According to rev-vdW-DF2, the bond scission of adsorbed C2H6 that gives C2H5* and H* on rhodium (100) has a C-H distance in the transition state (breaking bond) of 1.54 Å, a magnitude of the transition state's imaginary frequency (rigid slab) of 789 cm-1, a net Bader charge on the adsorbate in the transition state of -0.01 e and a zero-point correction to the forward barrier of -0.13 eV.
At the r²SCAN+rVV10 level, pyridine adsorbed on α-quartz SiO2(0001) with 9.7 F per nm² (coverage 0.70 per nm², intact) (remark: not checked against measurements) shows an adsorption energy (negative if bound) of -0.78 eV.
At the G0W0@ωB97X-D3(BJ)//ωB97X-D3(BJ) level, gaseous tBuF (name: tert-butyl fluoride) shows a binding energy of occupied level 7 (counted from the highest, with levels of like energy grouped) of 16.6 eV and a binding energy of occupied level 8 (counted from the highest, with levels of like energy grouped) of 19.3 eV.
At the RPBE//r²SCAN+rVV10 level, the etch step (*N)2(*NH)SiF + HF(g) + H2O(g) → (*N)2SiF2···*NH2 + H2O(g) (HF adding across the Si-N back bond (to *NH), with H2O as the proton's relay; biaxially strained by -2%) on β-Si3N4(0001) with 6.0 NH2 and 6.0 NH per nm² (1.44 nm² cell) (remark: not checked against measurements) shows a co-adsorption energy of both molecules before reaction (negative if bound) of -0.71 eV.
At the r²SCAN+rVV10 level, an I atom (bonded to Hf, and to Hf of the surface; I-Hf 2.93 Å, I-surface Hf 3.18 Å) of intact adsorbed HfI4 on pristine monoclinic HfO2(-111) (coverage = 0.76/nm2) shows a height above the adsorbate-free surface's top heavy atom of 2.1 Å.
According to TASK, oxygen vacancy with incorporated hydrogen near the interface between amorphous La2O3 and the amorphous SiO2 beneath it (depth in a-La2O3 = 3.1 Å, relative to interface 1) (remark: one site in one model; shallow levels aren't counted; the passivant doesn't stay bonded at the defect; includes a wider rearrangement of the stack) has a stable charge with the Fermi level at the VBM of amorphous La2O3 of 3 e and a stable charge with the Fermi level at the CBM of amorphous La2O3 of -1 e.
At the HSE06 level, B on O's site in alpha-Al2O3 in R-3c (remark: a charge may not be stable; the host's gap may be too narrow) shows a transition level above valence band (+3/+2) of 4.06 eV, a transition level below conduction band (+3/+2) of 4.06 eV, a transition level above valence band (+2/+1) of 4.28 eV and a transition level below conduction band (+2/+1) of 3.84 eV.
According to binary-encounter-Bethe (BEB) theory on G0W0 levels//ωB97X-D3(BJ), gaseous WO(NH2)2 (name: diamidooxotungsten) (remark: not checked against measurements) has a peak total electron-impact ionization cross section of 13.2 Å² and an electron energy at the peak of the ionization cross section of 74 eV.
According to G0W0@ωB97X-D3(BJ)//ωB97X-D3(BJ), gaseous TaH2F2 (name: difluorodihydridotantalum) (remark: not checked against measurements) has a binding energy of occupied level 7 (counted from the highest, with levels of like energy grouped) of 16.6 eV, a binding energy of occupied level 8 (counted from the highest, with levels of like energy grouped) of 17.4 eV, a binding energy of occupied level 9 (counted from the highest, with levels of like energy grouped) of 36.2 eV and a binding energy of occupied level 10 (counted from the highest, with levels of like energy grouped) of 37.0 eV.
According to optB88-vdW//rev-vdW-DF2, the reaction Hf(CpH)Cl* → HfCl* + CpH* on Hf/N-terminated HfN(100) (remark: the same calculation in rev-vdW-DF2 missed its lab check; DFT didn't follow the whole path) has an activation barrier from the adsorbed reactant of 1.39 eV.
According to HSE06, the N-Si pair (N_O–Si_Zr) in monoclinic ZrO2 (charge +2, spin 1/2, on the O site with 3 Zr at a mean 2.09 Å, about C1 symmetry, nucleus: O with 1 Si at 1.71 Å and 2 Zr at 2.16 to 2.21 Å, 2.38 Å from the atom with the most spin) has a net p spin on the atom (in its PAW sphere) of 0.031 electrons.
According to r2SCAN, an O atom (bonded to 1 Ga and 2 Zn; 3.45 Å from the defect) at an O vacancy (charge +2; the missing O was bonded to 2 Ga and 1 Zn; nearest metals Zn at 2.0 Å, Ga at 2.2 Å, Ga at 2.9 Å, Zn at 3.3 Å and Ga at 3.5 Å) in amorphous Ga-Zn oxide (Ga:Zn = 1:1) (remark: such values missed their lab check; a learned potential made the glass) has a quadrupole coupling C_Q of ¹⁷O of 4.12 MHz and a field-gradient asymmetry η of 0.87.
At the harmonic transition-state theory on rev-vdW-DF2 level, the reaction AlH2(CH3)* → AlH(CH3)* + H* on Al-terminated Ni2Al3(10-11) (remark: this method missed its lab check on barriers) shows a log10 of the forward rate constant in s⁻¹ (200 °C) of 10.3, a log10 of the forward rate constant in s⁻¹ (300 °C) of 10.8, a log10 of the forward rate constant in s⁻¹ (400 °C) of 11.2, a log10 of the backward rate constant in s⁻¹ (300 °C, per site at unit coverages) of 9.9 and a log10 of the reaction probability per collision from the gas (300 °C) of 0.0.
According to RPBE on rescaled rev-vdW-DF2 geometries, one Ti atom filling a single Co vacancy 3.8 Å beneath the Co/Si-terminated (110) facet of CoSi2 (titanium relaxes away from the ideal site) (remark: the same calculation in rev-vdW-DF2 missed its lab check on pure metals; metastable, as the impurity lies lower away from the site) has a substitution energy (Ti taken from solid Ti, Co returned to ferromagnetic solid Co) of 1.83 eV.
According to r²SCAN on r²SCAN+rVV10 geometries, a (100)-cut slab of alpha-PbO2-type TiO2 (Pbcn) with 6 cationic layers and vacuum on both sides (HF adsorbed on both surfaces at 1 per 27 Å² each, indexed to lattice parameters 4.5, 5.5 and 4.9 Å) (remark: not checked against measurements) has a surface energy (mean of both faces, relative to the crystal and free HF at 0 K) of 0.3 J/m2 and an energy change from the bare film (per HF taken up, negative if favorable) of -1.982 eV.
According to r²SCAN ΔSCF on r²SCAN+rVV10 geometries, a Si atom (in SiH3; bonded to 3 H, and to 5 Cu of the surface) of the adsorbed product of the step SiH4 → SiH3* + H* on Cu(110) (clean surface) (coverage = 0.93/nm2) (remark: its lab check passed, but had no case like this; the product may have lower forms) has a core-level Si 2p3/2 binding energy (from the Fermi level, calibrated to one measured line) of 100.03 eV.
According to DD-PBE0, interstitial H in amorphous In-Sn-Zn-O with an In:Sn:Zn atomic ratio of 1:1:1 (150-atom model no. 5) (remark: a learned potential made the glass; the activation energy is too high, to judge by measurements on In-Ga-Zn oxides) has a long-range migration barrier from the deepest site (charge +1) of 1.56 eV.
According to dielectric-dependent range-separated hybrid r²SCAN, an adatom of Ni on free-standing monolayer WSe2 (2H) under 2% biaxial compression has a most stable charge with Fermi level in mid gap of 0.00 e, a highest stable charge of 1 e and a lowest stable charge of 0.00 e.
At the RPBE on r²SCAN geometries level, Ti diffusion by exchange with a vacancy in Nb4N3 in I4/mmm (occupying the Nb lattice site, associated with a missing Nb atom) (remark: not checked against measurements; activation energies built on it missed their lab check) shows a migration barrier (within the (001) plane) of 3.24 eV, a upper bound on the migration barrier (in all three dimensions) of 3.92 eV and a top of the highest hop in which the guest moves (above the lowest guest-vacancy pair) of 3.24 eV.
At the LAK on r²SCAN geometries level, SnO2:Te (P42/mnm, 4.17% of the Sn sublattice, [Te] = 1.1×10²¹ cm⁻³) (periodic neutral impurities, r2SCAN lattice of the undoped host, spin-orbit coupling neglected) (remark: not checked against measurements; the conduction band edge is ill-defined) shows a shift on doping of the lowest level into which the conduction band edge splits of -1.001 eV, a spectral weight of the lowest level into which the conduction band edge splits of 49 %, a shift on doping of the second-lowest level into which the conduction band edge splits of 0.695 eV and a spectral weight of the second-lowest level into which the conduction band edge splits of 49 %.
According to LAK on r²SCAN geometries, a Zn atom (bonded to 4 O at 1.90 to 2.00 Å) in a-In–Ga–Zn–O with cation ratio In:Ga:Zn = 1:3:6 (defect-free quenched configuration #8) (remark: such values missed their lab check; a learned potential made the glass) has a quadrupole coupling C_Q of ⁶⁷Zn of -15.6 MHz.
According to r2SCAN, RhSi in Pnma (short axis b, intermediate axis a, long axis c) has a lattice constant b of 3.092 Å and a lattice constant c of 6.376 Å. In experiments on it, a = 5.552, b = 3.064, c = 6.374 Å (single crystal, single-crystal X-ray diffraction, on the paper's own axes).
At the r2SCAN level, the Sn-vacancy pair (Sn_C–V_C) in diamond (C) (μ_tot(q = -1) = 1 μB, μ_tot(q = -2) = 0 μB) shows a mass-weighted displacement ΔQ between the charge states (-1/-2) of 0.12 amu^½ Å and a largest displacement of an atom between the charge states (-1/-2) of 0.01 Å.
At the r2SCAN level, an extra Ga atom in amorphous TiSi (relaxed from the largest voids, mean over sites) (remark: a learned potential made the glass) shows a Bader charge of Ga (at rest) of -0.53 e, a Bader volume of Ga (at rest) of 16.7 Å³, a magnetic moment of Ga (at rest) of 0 μB and a distance from Ga to its nearest atom (at rest) of 2.38 Å.
At the ωB97X-D3(BJ) level, the gas-phase protolysis InCp + CH3CH2OH → In(CH3CH2O) + CpH shows a reaction entropy at 298 K and 1 bar of 18.8 J/(mol K) and a zero-point contribution to the reaction enthalpy of -2.7 kJ/mol.
According to r2SCAN, an O vacancy with added 2 F near the interface of amorphous Al2O3 on β-Ga2O3(-201) (0.7 Å into the amorphous Al2O3 from interface 2) (remark: one site in one model; one charge is only metastable; the glass itself may hold the carrier; includes a wider rearrangement of the stack; the same calculation in HSE06 missed its lab check) has a transition level above valence band of β-Ga2O3 (+1/0) of 0.21 eV.
At the r²SCAN with HSE06 band edges level, a vanadium-on-Ge substitution in alpha-quartz GeO2 in P3121 (remark: this method missed its lab check on levels) shows a zero phonon line (hole capture at charge 0) of 3.67 eV, a relaxation energy (hole capture at charge 0) of 1.00 eV, a mean phonon energy (hole capture at charge 0) of 93 meV, a lower bound on the Huang Rhys factor (hole capture at charge 0) of 10.8, a classical barrier to nonradiative capture (hole capture at charge 0) of 1.78 eV and an emission width at 300 K (hole capture at charge 0) of 0.74 eV.
According to DD-PBE0 on HSE06 geometries, the Ag-Mg pair (Ag_Zn–Mg_Zn) in ZnO (charge 0, spin 1/2, about C1 symmetry, nucleus: O with 3 Zn at 1.94 to 1.99 Å and 1 Ag at 2.08 Å, 2.08 Å from the atom with the most spin) has an isotropic ¹⁷O hyperfine coupling a of -23.8 MHz, an axial ¹⁷O hyperfine coupling b (A∥ = a + 2b) of -27.2 MHz, a quadrupole coupling eQVzz/h of ¹⁷O of -2.22 MHz and a net spin on the atom (in its Voronoi cell) of 0.162 electrons.
At the r²SCAN+rVV10 level, one N2 molecule in La2Si2O7 in non-crystalline form (at one cell's bottleneck, in a ring of 2 La, 3 Si and 5 O atoms, centred 0.7 Å from the nearest atom of the undisturbed glass, closest contact N to O 2.47 Å) (remark: not checked against measurements; a learned potential made the glass; bonds of the glass change; a lower site may be missing) shows a barrier to diffusion (highest point of the easiest path through the glass, relative to the lowest site) of 2.28 eV.
According to HISS, the O-H pair (O_N–H_i) in AlN (M_tot = 0 μ_B at q = +2, M_tot = 1 μ_B at q = +1, metastable state at q = +2) (remark: one charge is never the lowest (negative U); the pair isn't bound at some charges; such values missed their lab check) has a relaxation energy (charge +2, from the geometry of charge +1) of 4.13 eV.
At the optB88-vdW//rev-vdW-DF2 level, Ir(Me-amd)(CO)2 adsorbed on Ir(111) precovered with 5.6 CO per nm² (1.61 nm² cell, Me-amd: N,N'-dimethylacetamidinate) (remark: the same calculation in rev-vdW-DF2 missed its lab check on clean surfaces) shows an adsorption energy (negative if bound) of -2.53 eV and a change in adsorption energy from the clean surface (positive if weaker) of 0.83 eV.
At the DD-PBE0 on HSE06 geometries level, the In-Zn pair (In_Ga–Zn_Ga) in GaN (charge 0, spin 1/2, about Cs symmetry, nucleus: Ga with 4 N at 1.91 to 1.95 Å, 3.8 Å from the atom with the most spin, mean of 2 alike) (remark: the isotropic part lacks core polarization) shows an isotropic ⁶⁹Ga hyperfine coupling a of -29.6 MHz and an axial ⁶⁹Ga hyperfine coupling b (A∥ = a + 2b) of -0.67 MHz.